DFT results

1. Mo3SnS8 [No. 44], (010) in-plane biaxial strain of +0.75%: PBE+D3(BJ) density of states within about 0.4 eV of the Fermi level 0.218 states/eV per atom, energy relative to the unstrained cell 1.416 meV/atom, mean in-plane stress, positive in tension 1.594 GPa
2. MnAuNiGe [No. 216]: PBEsol volume 14 Å³ per atom
3. CsInOS [No. 25], under an applied pressure of 3 GPa: PBE longest distance from Cs to its first shell of neighbours 2.793 Å, change in volume -6.644 %
4. Be3InPSb2 [No. 187]: r2SCAN volume 20 Å³ per atom
5. InS (indium monosulfide) [No. 62]: r2SCAN volume 23 Å³ per atom [experimental value: volume = 23.28 Å³/atom (diffraction)]
6. PdAu7 [No. 65], ε_[100] = -3%, uniaxial: PBEsol calculated band gap 0.0 eV
7. InAlPAs [No. 25], (001) in-plane biaxial strain of -4.5%: PBE calculated band gap 0.8 eV
8. WMoSe3Te [No. 156]: PBE+D3(BJ) mean electron effective mass 0.49 electron masses
9. LiCaAlP2 [Pmmm], -2.25% biaxial strain in the (001) plane: PBE (remark: doubtful) energy relative to the unstrained cell 0.884 meV/atom
10. Zr3GeO8 [I-42m]: PBE lattice constant a 5.039 Å, lattice constant c 10.56 Å, density 5.876 g/cm³, mean distance to the nearest neighbour 1.962 Å, shortest distance from Zr to its first shell of neighbours 2.053 Å, longest distance from Zr to its first shell of neighbours 2.230 Å [experimental value: a = 5.005, c = 10.55 Å (neutron diffraction)]
11. MnFe2Ni9 [No. 123], (001) in-plane biaxial strain of +0.75%: PBEsol net magnetic moment 1.2 μB per atom
12. FePt2Ni [No. 156]: PET-OMat-S (machine-learned potential) shear modulus (Hill average) 68.36 GPa, Young's modulus (Hill average) 184.8 GPa, elastic constant C11 345.2 GPa, elastic constant C12 158.2 GPa, elastic constant C13 138.2 GPa, elastic constant C33 311.1 GPa
13. 1T-palladium ditelluride, (0001) in-plane biaxial strain of +2%: MACE-MPA-0 (machine-learned potential) energy relative to the unstrained cell 6.123 meV/atom, mean in-plane stress, positive in tension 1.908 GPa
14. Ba3ZrTi2O9 [No. 25], under an applied pressure of 3 GPa: r2SCAN calculated smallest direct gap 2.961 eV
15. NiAsSe [No. 198], under an applied pressure of 16 GPa: PBE density of states within about 0.4 eV of the Fermi level 0.446 states/eV per atom
16. Ti3Fe3Sn2 [No. 187]: vdW-DF-C09 net magnetic moment 0.6 μB per atom
17. GaSc3N4 [P-6m2]: vdW-DF-cx formation energy -1.8 eV per atom
18. Au2MgSiS4 [I-42m], at 4 GPa: PBEsol mean electron effective mass 0.14 electron masses
19. Si2GeSn [No. 160], under uniaxial strain of +2.4% in the [1-100] direction, other dimensions fixed: PBEsol (remark: without LO-TO splitting) highest zone-center phonon frequency 373 cm⁻¹
20. Cd2PI [No. 156], ε_[11-20] = +1%, uniaxial: PBEsol volume 31 Å³ per atom
21. HfZrO4 (HZO) [No. 7], under uniaxial strain of +1% in the [100] direction, other dimensions fixed: MACE-MPA-0+D3(BJ) (machine-learned potential) energy relative to the unstrained cell 1.142 meV/atom, uniaxial stress, positive in tension 3.105 GPa
22. NbMoCo4 [No. 216]: PW91 density of states within about 0.2 eV of the Fermi level 1.801 states/eV per atom
23. PtNiAl4 [No. 97]: EAM (force field) volume 16 Å³ per atom
24. hexagonal diamond Si [P63/mmc], -1% biaxial strain in the (10-10) plane: LDA energy relative to the unstrained cell 2.798 meV/atom, mean in-plane stress, positive in tension -2.317 GPa
25. cubic lead fluoride: GW (G0W0@PBEsol) calculated smallest direct gap 6.580 eV [experimental value: band gap = 5.0 eV (cubic)]
26. ScAlN2 [No. 123]: r²SCANh calculated band gap 1.8 eV
27. Ta2O5 [Cmmm], -0.5% biaxial strain in the (100) plane: PBE+rVV10L hole mass (harmonic mean over directions) 2.124 m_e
28. B12PbGe [No. 123]: PET-MAD-S 1.6 (machine-learned potential) bulk modulus 150 GPa
29. NbHf3O8 [No. 10], ε_[010] = +2%, uniaxial: r2SCAN lattice constant a 4.801 Å, lattice constant b 3.227 Å, lattice constant c 9.577 Å, density 8.465 g/cm³, mean distance to the nearest neighbour 2.058 Å, shortest distance from Hf to its first shell of neighbours 2.057 Å
30. TiZrVSi6 [No. 3]: LDA density of states within about 0.2 eV of the Fermi level 0.358 states/eV per atom
31. Nb3VSe4Te4 [P3m1], +1% biaxial strain in the (10-10) plane: PBE (remark: doubtful) density of states within about 0.4 eV of the Fermi level 0.702 states/eV per atom, spin polarisation near the Fermi level -3.35 %
32. GeSiS2Se2 [No. 1], P1 ordered phase, 58% dissimilar pairs: PET-OMAD-S (machine-learned potential) shear modulus (Hill average) 14.50 GPa, Young's modulus (Hill average) 35.56 GPa, highest zone-centre vibration of the computed cell 522.6 cm⁻¹, energy relative to the C2 order with 67% unlike pairs 0.294 meV/atom, Poisson's ratio (Hill average) 0.226, longitudinal speed of sound in a polycrystal 3.345 km/s